Calculated properties

Crystal	Symmetry	System	Method	Calculated band gap [eV]	experiment
AsSbSeTe2	R3m	2D form, 1 monolayer	HSE06@PBE	1.05	-
NbAlO4(0 1 0) surface	Pnc2	6.9 Å thick film	HSEsol	4.26	-
SrSiN2	Cmce	-	HSE06@PBE	3.91	SrSiN2 (P21/c): band gap = 4.2 eV (powder, diffuse reflectance)
NbW	Cmmm	-	LDA	0.00	-
InN	-	(110) film, about 8 Å thick	PBE	0.00	-
TaNbC	P3m1	(11-20) surface, 4.7 Å film	PBE	0.00	-
tetragonal NbNaO3	P4/mbm	-	r2SCAN0	4.02	NbNaO3 (Pbcm): band gap = 3.48 eV
Cd3Pd	Pm-3m	-	PBEsol	0.00	-
AlGa2P3(11-20) surface	P3m1	5.8 Å thick film	HSE06@PBE	1.21	-
FeSi2	Fm-3m	-	PBE	0.00	FeSi2 (Cmce): band gap = 0.88 eV (thermal gap extrapolated to 0 K, intrinsic range, resistivity vs temperature)
zinc-blende AlP	F-43m	-	HSE06	2.43	band gap = 2.45 eV (300 K, indirect)
HfO2	-	film, in (001) orientation,, roughly 10 angstroms thick	LDA	3.42	-
GaIn2B3N3P3	P31m	-	HSEsol	0.80	-
Al6P3Sb2As	C2	-	HSE06@PBE	1.45	-
zinc-blende CdTe	-	-	r²SCAN	1.29	band gap = 1.5 eV (sphalerite, at Γ)
brucite-type H2FeO2	-	2D form, layer count 3	HSE06	1.56	-
ZrHfScY3O10	Cm	-	r²SCAN	4.85	-
3R-MoS2	R3m	sheet, 3 layers	LDA	0.91	-
GaS	R-3m	sheet, 3 layers	vdW-DF	2.13	GaS (3-layer polytype, R-3m): band gap = 2.55 eV (film, room-temperature photoluminescence)
3R-MoSe2	R3m	-	HSE06@PBE	1.15	MoSe2 (R3m): optical gap = 1.54 eV (nanostructure, 1 layer, photoluminescence)
ordered Sc0.5Al0.5N	P4/mmm	-	HSE03	1.63	-
cubic ScN	-	-	HSE06	0.92	band gap = 0.9 eV
NiMo2B2(0 1 0) surface	Immm	6.7 Å thick film	LDA	0.00	bulk NiMo2B2 (Immm): band gap = 0 eV (metallic, no gap)
Janus SnSSe	P3m1	sheet, 5 layers	r²SCAN	0.56	SnSSe (alloy, P-3m1): band gap = 1.59 eV (nanostructure, diffuse reflectance)